Within r²SCAN, Na₂CdF₆ (Fm3̄m) (remark: without LO-TO splitting) is found to have a highest-frequency Γ mode without LO–TO splitting of 516 cm⁻¹.

Rb2NaInF6 (Fm-3m) was studied in PET-OMAD-S (machine-learned potential) (remark: without LO-TO splitting), where its highest-frequency Γ mode without LO–TO splitting equals 496 cm⁻¹.

Co₂AuCu (P4/mmm) was studied in HSE06 (remark: without LO-TO splitting), where its highest-frequency Γ mode without LO–TO splitting equals 233 cm⁻¹.

WRu₃Si₄ (R3) (cell parameters taken from WRu₃Ge₄) was studied in HSE06 (remark: without LO-TO splitting), where its highest-frequency Γ mode without LO–TO splitting equals 412 cm⁻¹.

Within r²SCAN, SnGeSe₄ (I4̄) (remark: without LO-TO splitting) is found to have a highest-frequency Γ mode without LO–TO splitting of 282 cm⁻¹.

MgSnS₂ (P3m1) was studied in SevenNet-l3i5 (machine-learned potential) (remark: without LO-TO splitting), where its highest-frequency Γ mode without LO–TO splitting equals 306 cm⁻¹.

Within PET-OMat-S (machine-learned potential), CaLaPd₂Sb₂ (P3̄m1) (remark: without LO-TO splitting) is found to have a highest-frequency Γ mode without LO–TO splitting of 186 cm⁻¹.

Within SevenNet-0 (machine-learned potential), HfPd₆Zn (P4/mmm) (biaxial ε∥ = -0.75%, (001) plane) (remark: without LO-TO splitting) is found to have a highest-frequency Γ mode without LO–TO splitting of 172 cm⁻¹.

beryllium telluride (BeTe) (F4̄3m) (+3.38% [110]/[001] shear strain) was studied in r²SCAN (remark: without LO-TO splitting), where its highest-frequency Γ mode without LO–TO splitting equals 468 cm⁻¹. In the lab, BeTe (F-43m) shows a highest zone-centre phonon of 461 cm⁻¹ (film, Raman scattering).

Within PET-OMat-S (machine-learned potential), InAl2NSb2 (Cm) (on the lattice of InGa2NSb2) (remark: without LO-TO splitting) is found to have a highest-frequency Γ mode without LO–TO splitting of 606 cm⁻¹.

cesium hexafluoroosmate(V) (CsOsF₆) (R3̄m) was studied in SOGGA (remark: without LO-TO splitting), where its highest-frequency Γ mode without LO–TO splitting equals 664 cm⁻¹.

Within PBEsol, ZnHfN₂ (I4̄2d) (biaxial ε∥ = +0.8%, (001) plane) (remark: without LO-TO splitting) is found to have a highest-frequency Γ mode without LO–TO splitting of 735 cm⁻¹.

Within r²SCAN, MnAlH6 (R-3) (remark: doubtful: it relaxed to a cell whose proportions differ from the given one's by over 8%; without LO-TO splitting) is found to have a highest-frequency Γ mode without LO–TO splitting of 1913 cm⁻¹.

Within r2SCAN+D3(BJ), V₂MoTe₆ (C2/m) (-2.25% uniaxial deformation along [010]) (remark: without LO-TO splitting) is found to have a highest-frequency Γ mode without LO–TO splitting of 326 cm⁻¹.

Sr4Pt (P2/m) was studied in HSE06 (remark: without LO-TO splitting), where its highest-frequency Γ mode without LO–TO splitting equals 131 cm⁻¹.

Within BEEF-vdW, rhombohedral antimony telluride (R3̄m) (+2.4% [112̄0]/[0001] shear strain) (remark: without LO-TO splitting) is found to have a highest-frequency Γ mode without LO–TO splitting of 162 cm⁻¹. Measurements on unstrained Sb2Te3 (rhombohedral, R-3m) find a highest zone-centre phonon of 165 cm⁻¹ (Raman spectroscopy).

Within PET-OMat-S (machine-learned potential), Ca₂CdBi₂ (Cmc2₁) (remark: without LO-TO splitting) is found to have a highest-frequency Γ mode without LO–TO splitting of 204 cm⁻¹.

AcCuTeO₆ (P312) (+1.2% [112̄0]/[0001] shear strain) was studied in r²SCAN (remark: without LO-TO splitting), where its highest-frequency Γ mode without LO–TO splitting equals 709 cm⁻¹.

GdFe2Si2 (I4/mmm) (on the lattice of LaFe2Si2) was studied in PBEsol (remark: without LO-TO splitting), where its highest-frequency Γ mode without LO–TO splitting equals 399 cm⁻¹.

Within PBEsol, CdI2-type palladium ditelluride (remark: without LO-TO splitting) is found to have a highest-frequency Γ mode without LO–TO splitting of 185 cm⁻¹.

titanium aluminide (TiAl) (Fd3̄m) was studied in LDA (remark: doubtful; without LO-TO splitting), where its highest-frequency Γ mode without LO–TO splitting equals 319 cm⁻¹.

Pb₃SnS₄ (R3̄m) was studied in PBEsol (remark: without LO-TO splitting), where its highest-frequency Γ mode without LO–TO splitting equals 233 cm⁻¹.

VCo3Ga4 (P4/mmm) was studied in r²SCAN (remark: without LO-TO splitting), where its highest-frequency Γ mode without LO–TO splitting equals 282 cm⁻¹.

Within PET-OMAD-S (machine-learned potential), LaZnSi (P6̄m2) ((0001) in-plane biaxial strain of +3%, no out-of-plane cell relaxation) (remark: without LO-TO splitting) is found to have a highest-frequency Γ mode without LO–TO splitting of 276 cm⁻¹.

AuCuZnAl (P4mm) was studied in PET-OMat-S (machine-learned potential) (remark: without LO-TO splitting), where its highest-frequency Γ mode without LO–TO splitting equals 280 cm⁻¹.

SrB₂SiS₆ (P1) was studied in PBEsol (remark: without LO-TO splitting), where its highest-frequency Γ mode without LO–TO splitting equals 711 cm⁻¹.

Within PET-OMAD-S (machine-learned potential), CaAu2In (P4/mmm) (remark: without LO-TO splitting) is found to have a highest-frequency Γ mode without LO–TO splitting of 200 cm⁻¹.

Within MACE-MPA-0 (machine-learned potential), blue gold (AuIn₂) (biaxial ε∥ = -0.5%, (110) plane) (remark: without LO-TO splitting) is found to have a highest-frequency Γ mode without LO–TO splitting of 110 cm⁻¹.

Within N12, CdCN2 (R-3m) (+3% shear strain between [0001] and [11-20]) (remark: without LO-TO splitting) is found to have a highest-frequency Γ mode without LO–TO splitting of 2134 cm⁻¹.

Within r²SCAN, Hg₂B (P3̄m1) (remark: without LO-TO splitting) is found to have a highest-frequency Γ mode without LO–TO splitting of 585 cm⁻¹.

Within CHGNet 0.3.0 (machine-learned potential), HgZn₃Te₄ (Amm2) (remark: without LO-TO splitting) is found to have a highest-frequency Γ mode without LO–TO splitting of 161 cm⁻¹.

Within HSE06, Ra₂CdSeO₆ (Fm3̄m) (remark: without LO-TO splitting) is found to have a highest-frequency Γ mode without LO–TO splitting of 689 cm⁻¹.